Benchmark for PtGe2 (Pnnm)

Resistivity at 300 K: calculated: r2SCAN 27.76 μΩ cm; PBEsol 24.85 μΩ cm; the Boltzmann equation for a metal (on r2SCAN's electron-phonon coupling, with PBEsol's spin-orbit correction) 31.24 μΩ cm; PBEsol with spin–orbit coupling 28 μΩ cm | experiment: 28.2 μΩ cm
Volume: calculated: BEEF-vdW 18.64 Å³/atom; r2SCAN+D3(BJ)+SOC 17.38 Å³/atom; PBE 18.21 Å³/atom; SevenNet-0 (machine-learned potential) 18.36 Å³/atom; HISS 17.25 Å³/atom; HSE12s 17.47 Å³/atom; PBEsol 17.45 Å³/atom; optB88-vdW 19 Å³/atom; HSE06 17.52 Å³/atom; r2SCAN 17.71 Å³/atom; CHGNet 0.3.0 (machine-learned potential) 18.37 Å³/atom; rev-vdW-DF2 18.48 Å³/atom; HSE12 17.41 Å³/atom; LDA 17.07 Å³/atom | experiment: 17.39 Å³/atom (diffraction)
Band gap: calculated: r2SCAN-L 0.00 eV; r2SCAN 0.00 eV; AM05 0.00 eV; WC 0.00 eV; HSE12 0.00 eV; HSE06 0.00 eV; MS-B86bl 0.00 eV; LDA 0.00 eV; PBEsol 0.00 eV; HISS 0.00 eV; PBE 0.00 eV; RPBE 0.00 eV; rev-vdW-DF2 0.00 eV; optB86b-vdW 0.00 eV | experiment: 0 eV (metallic, no gap)